Simulation summary

trigonal GaIn$_3$S$_2$Se$_2$ (No. 156), neutral In monovacancy (VIn) (site 2 of 3), under +1.5% of biaxial strain in the (0001) plane, 32-atom cell / PBE+D3 (remark: doubtful) / net spin magnetization integrated over the cell 0.005 μ_B / largest on-site spin moment 0.000 μ_B
tetrataenite (FeNi), (1 1 0) face, 7.0 Å film / PBEsol / average DOS within approximately ±0.2 eV of the Fermi level 1.064 states/eV per atom / spin polarisation in the vicinity of the Fermi level -66.59 % / largest on-site spin moment 2.914 μ_B
rhombohedral HfN$_4$Ti$_3$ (No. 166), neutral Hf monovacancy (VHf), 32-atom cell / PBEsol (remark: doubtful: the average over energy may be far from the value at the Fermi level itself, and can even change the other way) / average DOS within approximately ±0.4 eV of the Fermi level 0.351 states/eV per atom
Y2Sc3In2N7 (Imm2), Pb substituting for In (site 1 of 2), 1 in 4 / PBEsol / calculated largest eigenvalue gap in the neighborhood of the Fermi level 0.429 eV / calculated HOMO-LUMO gap 0.000 eV
GaTe, 2D slab / HSE06@PBE / conduction band minimum below the vacuum level 3.50 eV
PdPtSTe (R3m), sheet, 2 layers / rev-vdW-DF2 / calculated electronic band gap 0.00 eV
body-centered cubic Ta (1 1 1), 7.6 Å film / spline MEAM (force field) / specific surface energy 3.50 J m-2; vs measured: Ta (Im-3m): mean surface energy 2.5 J/m² (solid-vapor, at the melting point)
monoclinic CdHgS$_2$ (No. 8) / PBEsol / energy relative to the composition-weighted average of CdS and HgS in their P63mc forms 3.585 meV atom⁻¹
tetragonal BrI$_2$Rb$_3$ (No. 123) / PET-OMAD-S (machine-learned potential) / V/N 38.7 Å3/atom
hexagonal HSnV (No. 187) / PBEsol / V/N 12.3 Å3/atom
monoclinic BaCClNS (0 1 0) (No. 11), 6.9 Å film / PBE0@PBE / conduction band minimum below the vacuum level 0.79 eV
NbNiSi (F-43m), (110) surface, 8.0 Å film / WC / average DOS within approximately ±0.2 eV of the Fermi level 0.446 states/eV per atom
cubic AuRb (1 1 0) (No. 221), 8.9 Å film / TPSS / conduction band minimum below the vacuum level 2.62 eV
tetragonal InN$_4$ScY$_2$ (1 0 0) (No. 119), 4.8 Å film / LDA (remark: doubtful: it includes the strain energy of another functional's geometry) / specific surface energy 1.11 J m-2
K4ZnAs2 (R-3m), neutral Li interstitial, 28-atom cell, from the pure elements / PBEsol / energy of formation 0.66 eV
NiFeSb (R3m) / r²SCAN / largest on-site spin moment 3.295 μ_B
PbBr2 (R-3m) / LDA (VWN) / calculated electronic band gap 2.27 eV; vs measured: PbBr2 (Pnma): optical gap 3.93 eV (8 K, two-photon excitation spectroscopy)
rhombohedral Lu$_2$Zn$_{17}$ (No. 166) / PBEsol / calculated electronic band gap 0.00 eV
WMoSe4 (Pmmn), sheet, 1 layer / r2SCAN+rVV10 / calculated electronic band gap 1.64 eV; vs measured: Mo0.5W0.5Se2 (monolayer, P63/mmc): optical gap 1.57 eV (monolayer, 300 K, photoluminescence)
rhombohedral FePd (11-20) (No. 166), 9.5 Å film / PBEsol / calculated electronic band gap 0.00 eV
orthorhombic NbS$_4$W (No. 51), 2D slab, 1 layer / PBE+D3(BJ) / E$_{form}$ -0.96 eV atom⁻¹
KMgBi, (100) film, about 7 Å thick (on the ordered crystal's own axes) / r²SCAN / ionization potential 3.73 eV
tetragonal Au (0 0 1) (No. 139), 5.7 Å film / PBE (remark: doubtful) / average DOS within approximately ±0.2 eV of the Fermi level 0.310 states/eV per atom
Cu, (0001)-oriented slab, about 10 Å thick, with Au for the outermost Cu / LDA / work function φ 5.30 eV
SiSn (P3m1) / LDA (remark: doubtful: it includes the strain energy of another functional's geometry) / E$_{form}$ 0.22 eV atom⁻¹
tetragonal Hf$_4$N$_5$Zr (No. 87), neutral N monovacancy (VN) (next to 5 Hf and 1 Zr), 30-atom cell / r²SCAN / average DOS within approximately ±0.4 eV of the Fermi level 0.309 states/eV per atom
orthorhombic PdPtSi$_2$ (1 1 0) (No. 26), 9.2 Å film / revPBE / average DOS within approximately ±0.2 eV of the Fermi level 0.349 states/eV per atom
trigonal As$_2$In$_3$Sb (No. 156), neutral In on the Sb site (InSb), 24-atom cell, from the pure elements / r²SCAN (remark: doubtful) / energy of formation 1.16 eV
rhombohedral SbSe$_3$Sr (No. 148), 2D slab, 1 layer / HSE06@PBE / conduction band minimum below the vacuum level 4.39 eV
trigonal Mg$_2$SSe$_3$Zn$_2$ (No. 156), Al-for-Zn substitution (AlZn) (next to 4 Se), 12.5% Al / HSE06 (remark: doubtful) / net spin magnetization integrated over the cell 0.000 μ_B / largest on-site spin moment 0.000 μ_B
orthorhombic C$_2$LaNi (0 1 0) (No. 38), 9.1 Å film / PBE / mean nearest-neighbour distance 1.834 Å / film thickness (nucleus to nucleus) 7.894 Å / separation of the closest pair of atoms 1.331 Å
monoclinic HfO2 (P21/c), (001) surface, 10.3 Å film / r²SCAN / ionization potential 7.41 eV